Computed values

compound; space group; functional; V/N [A^3/atom]; lab value
Li5SrPt; P4/mmm; r2SCAN; 21.9; -
AgAcBaO3; #59; r2SCAN; 19.4; -
PtRa4Se3; #123; r2SCAN+rVV10; 38.1; -
Zn3BeTe4; I-42m; r2SCAN+rVV10; 26.6; -
CHAsO; P3m1; optB86b-vdW; 10.4; -
Nb5Zr; #123; r2SCAN; 18.9; -
Pt2ZrIn; Fm-3m; r2SCAN; 18.1; -
CsTlBr2F2; P4/mmm; r2SCAN; 29.8; -
BaSn2As2; R-3m; rev-vdW-DF2; 29.8; -
TiAg2OF4; #62; r2SCAN+rVV10; 12.9; -
RhCaP; #62; PBE; 17.7; -
Ti2ThO6; #162; r2SCAN+rVV10; 12.5; Ti2ThO6 (C2/m): volume = 12.84 Å³/atom (diffraction)